r2SCAN+U gives Zn$_3$V$_4$P$_6$O$_{24}$ in P$\bar{1}$, triclinic a volume of 11 Å³/atom. In experiments on it, the volume is 10.95 Å³/atom (diffraction). r2SCAN+rVV10 with HSE06 band edges gives Li on Sn's site in alpha-SnSe in Pnma (in the growth that favours it most) a formation energy with Fermi level at valence band top (charge +1) of 1.43 eV, a formation energy with Fermi level at valence band top (charge 0) of 0.82 eV and a formation energy with Fermi level at valence band top (charge -1) of 0.82 eV. DD-RSH-CAM predicts that the Mg$_{\mathrm{Si}}$ defect in beta-Si$_3$N$_4$ (remark: further charges may be stable) has a transition level above valence band (0/-1) of 1.45 eV, a transition level below conduction band (0/-1) of 5.47 eV, a transition level above valence band (-1/-2) of 2.27 eV and a transition level below conduction band (-1/-2) of 4.65 eV. r2SCAN meta-GGA predicts that the CrB$_4$(010) surface in Pnnm, orthorhombic (B termination above B and Cr) has an outer atoms move out from slab middle (B) of 0.01 Å. DD-RSH-CAM predicts that the V$_{\mathrm{I}}$ defect in Tl$_2$Rb$_3$I$_5$ in C2/m, monoclinic (2c position, (x, y, z) = (0, 0, 0.5)) has a transition level above valence band (+1/0) of 3.54 eV, a transition level below conduction band (+1/0) of 1.27 eV, a transition level above valence band (0/-1) of 3.91 eV and a transition level below conduction band (0/-1) of 0.89 eV. HSE06 hybrid DFT gives a Cu$_{\mathrm{i}}$-S$_{\mathrm{O}}$ pair in alpha-quartz SiO$_2$ in P3$_2$21, trigonal a metastable transition level above valence band (+1/0) of 6.35 eV and a metastable transition level below conduction band (+1/0) of 1.43 eV. r2SCAN meta-GGA gives the C15 Mg$_2$Th(100) surface (Th termination above 2 Mg) a work function of 3.3 eV. r2SCAN meta-GGA gives the In$_2$MgSc$_3$(010) surface in C2/m, monoclinic (In2MgSc3 termination above In2MgSc3) a surface energy of 1.1 J/m2. r2SCAN+rVV10 predicts that Tl$_2$Se$_3$O$_9$ in P2$_1$/c, monoclinic has an energy of formation of -0.9 eV/atom. r2SCAN meta-GGA predicts that the V$_5$SiC$_2$(102) surface in I4/mcm, tetragonal (C termination above V) has a work function of 4.2 eV. HSE06 hybrid DFT gives the TiZrCa$_2$Ge$_2$O$_{10}$(10$\bar{1}$) surface in P$\bar{1}$, triclinic (Ca termination above O, from the bulk band edges) an electron affinity of 2.4 eV. HSE06 hybrid DFT gives the Eu$_3$As$_2$S$_8$(0001) surface in R$\bar{3}$c, rhombohedral (As termination above 3 S, from the bulk band edges) an ionization energy of 5.9 eV. r2SCAN meta-GGA predicts that the (001) surface of PdAu4 in C2/m (ending in Au over Au and Pd) has a tensile surface stress averaged over directions of 1.9 N/m. r2SCAN meta-GGA gives the ZnLa$_2$BaS$_5$(102) surface in I4/mcm, tetragonal (La termination above S) a tensile surface stress averaged over directions of 0.3 N/m. r2SCAN+U predicts that the (100) surface of BaSr2Mn2Si4O14 in C2 (ending in half a plane of BaMn2 over 2 O) has an outer atoms move out from slab middle (Ba) of -0.25 Å and an outer atoms move out from slab middle (Mn) of -0.49 Å. r2SCAN+rVV10 with HSE06 band edges gives the Cd$_{\mathrm{i}}$ defect in ordered Cd$_{0.5}$Zn$_{0.5}$Se in R3m, rhombohedral (remark: further charges may be stable) a transition level above valence band (+2/+1) of 1.66 eV, a transition level below conduction band (+2/+1) of 0.07 eV, a transition level above valence band (+1/0) of 1.70 eV and a transition level below conduction band (+1/0) of 0.03 eV. HSE06 hybrid DFT predicts that the V$_{\mathrm{Cd}}$ defect in In$_4$CdP$_4$Se in R3m, rhombohedral has a transition level above valence band (-1/-2) of 0.75 eV and a transition level below conduction band (-1/-2) of 0.49 eV. HSE06 hybrid DFT predicts that oxygen-vacancy-assisted migration of oxygen-site fluorine in β-Ga$_2$O$_3$ (q = +3) (remark: The guest and the vacancy have formal charges of one sign, so they may repel, and be kept together only by the definition; this method missed its lab check) has a migration barrier (along [0 1 0]) of 1.35 eV. r2SCAN meta-GGA gives CuAu-ordered Ga2AsP in P-4m2 a volume of 21 Å³/atom. HSE06 hybrid DFT predicts that a V$_{\mathrm{Mg}}$-Sc$_{\mathrm{Mg}}$ pair in periclase (MgO) has a net spin moment (charge +2) of 3 μB, a net spin moment (charge +1) of 2 μB, a net spin moment (charge 0) of 1 μB and a net spin moment (charge -1) of 0 μB. HSE06 hybrid DFT gives interstitial fluorine (F$_{\mathrm{i}}$) diffusion in anatase TiO$_2$ (q = +1) (remark: At the highest saddle the closed shell isn't the lowest electronic state) a migration barrier (within the (0 0 1) plane) of 3.18 eV. r2SCAN meta-GGA gives the Ti$_2$OF$_5$(110) surface in I4/mmm, tetragonal (half a layer of F termination above Ti$_2$OF$_3$) an outer atoms move out from slab middle (F) of 0.10 Å. r2SCAN+rVV10 with HSE06 band edges gives N on O's site in C16H12K2O6 in P21/c (site 4e at 0.42 0.24 0.42, in equilibrium with the phases into which the crystal would decompose) a formation energy with Fermi level in mid gap of 1.18 eV. r2SCAN+rVV10 predicts that ScH$_2$Br in R$\bar{3}$m, rhombohedral has a layer electron affinity of 3.85 eV, a layer thickness between outermost nuclei of 6.68 Å, a layer strain when freed of 0.0 %, a layer spacing in the crystal of 9.96 Å and a shortest contact between layers of 3.85 Å.